First-principles data

Compound; Space group; Theory; Volume [Å³/atom]; experiment
tetragonal LuIr₂B₂; No. 139; DFT-PBEsol; 12.7; -
monoclinic YPaO₄; No. 12; DFT-r2SCAN; 12.9; -
rhombohedral Pb₄PtIr₃O₁₄; No. 166; DFT-PBEsol; 12.3; -
AcP; R-3m; DFT-r2SCAN; 31.5; -
KCuPtS3; Cmcm; DFT-r2SCAN; 20.6; -
rhombohedral In₅Al₃(BO₃)₈; No. 148; DFT-r2SCAN; 9.5; -
Ta7N9; C2/m; DFT-r2SCAN; 11.2; -
orthorhombic TiSi₂; No. 71; DFT-r2SCAN; 13.9; TiSi2 (Fddd): volume = 14.14 Å³/atom (diffraction)
triclinic Cd₁₆Ga₁₆O₁₅N₁₆Te; No. 1; DFT-HSE06; 13.8; -
hexagonal CaCuSb; No. 194; DFT-r2SCAN; 23.4; volume = 23.29 Å³/atom (diffraction)
tetragonal Ca₄MgTeSe₄; No. 87; r2SCAN+rVV10; 25.9; -
cubic ZrPd₆Sn; No. 225; DFT-r2SCAN; 16.0; -